First-principles data

When TlCu₃Te₂ [C2/m] is calculated with r²SCAN, the cell volume per atom is 23.0 Å³/atom. We ran r2SCAN+rVV10 on AcAuUO6 [I-4] and found that its cell volume per atom is 16.4 Å³/atom. When RbLi₅O₂F₂ [C222] is calculated with GGA-PBE, the cell volume per atom is 11.4 Å³/atom. We ran r²SCAN on KSnS₂ [R-3m] and found that its cell volume per atom is 25.5 Å³/atom. Experiment gives KSnS2 (R-3m) a volume of 24.89 Å³/atom (diffraction). We ran r2SCAN+rVV10 on RbAuS3 [C2/c] and found that its cell volume per atom is 26.8 Å³/atom. When KMnO2 [C2/m] is calculated with r2SCAN+U+rVV10, the cell volume per atom is 13.1 Å³/atom. When Cu₄SiAs₂P₆ [C2/c] is calculated with HSE, the cell volume per atom is 17.3 Å³/atom. We ran GGA-PBE on ThIrAs [F-43m] and found that its cell volume per atom is 23.7 Å³/atom.